| Compound | Symmetry | System | Theory | Remark | Result | experiment |
|---|---|---|---|---|---|---|
| Pt-Rh compound PtRh3 | Cmmm, no. 65 | - | DFT-LDA | - | minimum optical phonon frequency ω_min at the Γ point (imaginary modes negative) 123.2 cm-1 | - |
| tin zirconium lead oxide (SnZrPb2O7) | C2, no. 5 | - | LAK | - | electron effective mass m* 1.17 mₑ | - |
| gold(III) bromide | P-1, no. 2 | P = 4.5 GPa | HSE06+D3 | without LO-TO splitting | top zone-centre optical mode 269 cm-1 | - |
| Sc-Ga-Al compound ScGaAl | Pmma, no. 51 | - | DFT (PBEsol) | - | V/N 17.5 Å³/atom | - |
| pseudobrookite-type aluminum titanate | - | +2% uniaxial deformation along [001] | HSE06 hybrid DFT | - | calculated energy band gap 4.81 eV | - |
| HfO2 | P42/nmc | +2.4% biaxial strain in the (100) plane | r2SCAN meta-GGA | - | V/N 11.4 Å³/atom | unstrained HfO2 (P21/c): volume = 11.53 Å³/atom (diffraction) |
| Mg-Er compound Mg2Er | I4_1/amd, no. 141 | - | r2SCAN meta-GGA | - | DOS within ~0.4 eV of E_F 1.868 states/eV per atom; spin polarisation of the electronic states near the Fermi level -54.02 %; maximum local spin moment 2.716 μB | Mg2Er (P63/mmc): ordered moment = 7.6 μB (for Er, 3.7 K, neutron powder diffraction) |
| SnI2 | P3m1 | - | r2SCAN+rVV10 | - | theoretical density 5.071 g/cm³; mean nearest-neighbour (NN) spacing 3.184 Å; unit-cell parameter a 4.473 Å; unit-cell edge length c 21.12 Å; average distance from the Sn site to its 6 nearest neighbors 3.184 Å | SnI2 (C2/m): density = 5.285 g/cm³ |
| Ta-Nb-Mn compound TaNbMn | Ima2, no. 46 | - | DFT (PBEsol) | - | DOS within ~0.4 eV of E_F 1.227 states/eV per atom; Hill shear modulus 33.58 GPa; Young's modulus E in the Hill approximation 95.74 GPa; ω_max(Γ) of the simulation cell 280.9 cm-1; alloy formation enthalpy from the I4/mcm parent compounds Nb2Mn and Ta2Mn -0.832 meV atom⁻¹; polycrystalline Poisson's ratio ν (Hill average) 0.425 | - |
| indium(III) oxide | P6_3/mmc, no. 194 | - | BLYP | - | V/N 14.7 Å³/atom | In2O3 (R-3c): volume = 12.61 Å³/atom (diffraction) |
| NaCl-type gallium nitride | - | +3% (110) biaxial strain | HSE06 hybrid DFT | - | calculated energy band gap 1.33 eV | unstrained GaN (phase not stated): band gap = 3.4 eV (direct, approximate) |
| Mg3ZrTi2Pd6 | Immm | - | HSE06 hybrid DFT | - | E_form -0.73 eV/atom | - |
| hexagonal tungsten disilicide | - | +1.6% uniaxial deformation along [11-20] | M06-HF | - | calculated energy band gap 4.81 eV | WSi2 (hexagonal, P6222): band gap = 0.4 eV (film, thermal gap from intrinsic region above 800 K, metastable phase, sheet resistivity vs temperature) |
| InGaP2 | R-3m | - | r2SCAN meta-GGA | - | unit-cell parameter a 3.996 Å; unit-cell edge length c 40.12 Å; theoretical density 4.426 g/cm³; mean nearest-neighbour (NN) spacing 2.344 Å; average distance between each P atom and its closest neighbour 2.201 Å | - |
| ScTe | P-6m2 | - | r2SCAN meta-GGA | - | E_form -1.26 eV/atom | - |
| molybdenum titanium silicide (Mo2TiSi3) | Amm2, no. 38 | +0.75% uniaxial deformation along [010] | MS-PBEl | - | calculated energy band gap 0.00 eV | - |
| Ga3AlSb2As2 | Amm2 | - | mBEEF | - | E_form -0.31 eV/atom | - |
| strontium aluminate | Pnma, no. 62 | P = 2.5 GPa | r2SCAN meta-GGA | - | static relative permittivity 11.9 | - |
| LiNbO3-type zinc metagermanate | R3c, no. 161 | - | r2SCAN meta-GGA | - | energy difference ΔE with respect to the R-3 phase 63.61 meV atom⁻¹ | - |
| Pd-Cu-Zn compound PdCu6Zn | P4/mmm, no. 123 | - | MACE-MPA-0 (machine-learned potential) | - | Hill shear modulus 46.28 GPa; Young's modulus E in the Hill approximation 124.3 GPa; elastic stiffness c11 215.7 GPa; elastic stiffness c12 65.38 GPa; elastic stiffness c13 117.6 GPa; elastic stiffness c33 159.5 GPa | - |
| Ru-Co-Al compound Ru2CoAl3 | P-3m1, no. 164 | - | HSEsol | - | calculated energy band gap 0.00 eV | - |
| aluminum nitride | F-43m, no. 216 | +2.25% shear deformation between [110] and [001] | evGW@r2SCAN | - | calculated direct gap E_g,dir 6.667 eV | AlN (F-43m): smallest direct gap = 5.93 eV (film, spectroscopic ellipsometry) |
| Al2Ga3P4Sb | R3m, no. 160 | - | LC-ωPBE | - | calculated direct gap E_g,dir 5.385 eV | - |
| A15 PtV3 | - | +0.75% uniaxial deformation along [110] | HSE06 hybrid DFT | - | DOS within ~0.2 eV of E_F 0.932 states/eV per atom; elastic strain energy 0.656 meV atom⁻¹; uniaxial tensile stress (negative in compression) 2.146 GPa | - |
| rubidium thorium gold telluride (Rb2ThAu2Te4) | C2/m, no. 12 | fixed K2ThAu2Te4 cell | DFT (PBEsol) | - | minimum optical phonon frequency ω_min at the Γ point (imaginary modes negative) 13.88 cm-1 | - |
| Zr2Si2TeSe | P4mm, no. 99 | -2% (110) biaxial strain | r2SCAN meta-GGA | without LO-TO splitting | top zone-centre optical mode 347 cm-1 | - |
| zincblende mercury telluride | - | - | SG4 | without LO-TO splitting | top zone-centre optical mode 110 cm-1 | HgTe (zinc blende, F-43m): highest zone-centre phonon = 116 cm⁻¹ (film, 1.5 K, resonant Raman scattering) |
| gallium aluminum antimonide (GaAlSb2) | R3m, no. 160 | - | LAK | - | V/N 31.1 Å³/atom | - |
| InSbV2O8 | P2, no. 3 | - | r2SCAN meta-GGA | - | E_form -2.06 eV/atom | - |
| Li3TlI4 | Cmmm | - | PET-MAD-S 1.6+D3(BJ) (machine-learned potential) | - | ω_max(Γ) of the simulation cell 251.1 cm-1 | - |
| yttrium scandium indium nitride (YScIn2N4) | Pmm2, no. 25 | -1% uniaxial deformation along [001] | evGW0@r2SCAN | - | calculated direct gap E_g,dir 2.567 eV | - |
| Mn-Co-Ni compound MnCoNi4 | Pmm2, no. 25 | - | DFT-LDA | - | DOS within ~0.2 eV of E_F 1.672 states/eV per atom; spin polarisation of the electronic states near the Fermi level -20.33 %; maximum local spin moment 2.568 μB | - |